At the revTPSS level, In3GaS6 (space group R3) shows a computed band-gap energy of 0.58 eV.
According to DFT-PBE, Mg2ZnO3 (space group P-3m1) (ε = +1.6% along [1-100], all other strain components zero) has a computed band-gap energy of 2.77 eV.
At the PBE0@PBE level, ordered W0.5Mo0.5Te2 (space group P-6m2) (ε = +1.6% along [1-100], all other strain components zero) shows a computed band-gap energy of 1.75 eV.
According to DFT-HSE06, Cu2InAlO4 (space group P-3m1) has a computed band-gap energy of 1.96 eV.
At the DFT-HSE06 level, a sheet of GeSb2Se2Te2 (remark: doubtful: the step to a band edge, which was taken from another method's bands, may not hold here) shows a computed band-gap energy of 0.42 eV.
At the HSE06@PBE level, AlPO4 (space group I-4) (-2.25% (001) biaxial strain) shows a computed band-gap energy of 7.78 eV. As measured, unstrained AlPO4 (phase not stated) has an optical gap of 8.1 eV.
At the GW (G0W0@PBE) level, Mg2PBr (space group R3m) shows a computed band-gap energy of 1.48 eV.
According to DFT-PBEsol, TiVO4 (space group Cmmm) (+1% biaxial strain in the (010) plane, other dimensions held) has a computed band-gap energy of 0.00 eV.
According to RPBE, LiMnO2 (space group Fddd) (-1.5% (001) biaxial strain) has a computed band-gap energy of 1.25 eV.
At the DFT-PBE level, ordered Sn0.1Si0.4Ge0.5 (space group I-4m2) shows a computed band-gap energy of 0.35 eV.
According to TASK, PbZnSe2 (space group P3m1) has a computed band-gap energy of 1.39 eV.
According to DFT-PBEsol, Cu6GaPb (space group Pmm2) (-2% uniaxial strain along [100]) has a computed band-gap energy of 0.00 eV.
According to DFT-PBEsol, GeZr2NbO8 (space group P-4m2) (in the HfZr2NbO8 lattice) has a computed band-gap energy of 0.00 eV.
At the r2SCAN+D3(BJ) level, Al2B2Sb3P (space group P-6m2) (remark: doubtful: it relaxed to a cell whose proportions differ from the given one's by over 8%) shows a computed band-gap energy of 0.00 eV.
According to DFT-PBEsol, Ta2Ti3Si (space group P6_3/mmc) has a computed band-gap energy of 0.00 eV.
At the DFT-r2SCAN level, AlB2As3 (space group P3m1) shows a computed band-gap energy of 0.61 eV.
According to SCAN, Li2CdSiO4 (space group C222_1) (ε_[001] = +1.5%, uniaxial) has a computed band-gap energy of 3.29 eV.
According to HSE06@PBE, ordered BaCd0.5Hg0.5Se2 (space group Pmn2_1) (in the Ba2CdHgS4 lattice) has a computed band-gap energy of 1.82 eV.
According to GW (G0W0@PBE), ordered Sn0.5Ge0.5S0.25Se0.75 (space group Pm) (-2% (001) biaxial strain) has a computed band-gap energy of 0.43 eV.
According to HSE06@PBE, KGaF4 (space group I4/mcm) (in the KAuF4 lattice) has a computed band-gap energy of 6.70 eV.
According to DFT-PBEsol, ordered CuGa1.5Al1.5 (space group P-4m2) has a computed band-gap energy of 0.00 eV.
According to DFT-PBE, ordered Hf0.5Zr0.25Ti0.25S2 (space group P-42m) has a computed band-gap energy of 0.67 eV.
According to PBE0, cubic diamond (C) (4 GPa) has a computed band-gap energy of 6.53 eV. In experiments on C (diamond, Fd-3m) at ambient pressure, the band gap is 5.4 eV (298 K).
At the HSE06@PBE level, ordered In0.5Al0.5P0.5As0.5 (space group Pm) (ε_[010] = +3%, uniaxial) shows a computed band-gap energy of 1.62 eV.
At the DFT-PBE level, NbWZr2Se8 (space group P3m1) (at 6 GPa) shows a computed band-gap energy of 0.00 eV.
According to DFT-PBEsol, Ni2BiSb (space group P-6m2) (on the lattice of Pd2BiSb) has a computed band-gap energy of 0.00 eV.
According to HSE03, Tl4PbI6 (space group Pbam) has a computed band-gap energy of 2.60 eV. In the lab, it shows an optical gap of 2.35 eV (at room temperature, from the optical absorption edge, on a crystal).
According to DFT-PBEsol, Li2S (space group Pn-3m) has a computed band-gap energy of 2.80 eV.
At the DFT-HSE06 level, γ-Si3N4 shows a computed band-gap energy of 4.75 eV. Measurements on it find a band gap of 4.8 eV (cubic spinel, powder, soft X-ray absorption and emission spectroscopy).
At the HSE06@PBE level, ordered Ga0.75Al0.25N (space group P-43m) (ε_[111] = +0.5%, uniaxial) shows a computed band-gap energy of 3.36 eV. Measurements on Ga0.75Al0.25N (alloy, P63mc) find a band gap of 3.95 eV (film, 106 nm, 300 K, spectroscopic ellipsometry).
According to DFT-PBEsol, Chevrel-phase NaMo6Se8 has a computed band-gap energy of 0.00 eV.
At the revTPSS level, TiVGeSi3 (space group C2) shows a computed band-gap energy of 0.00 eV.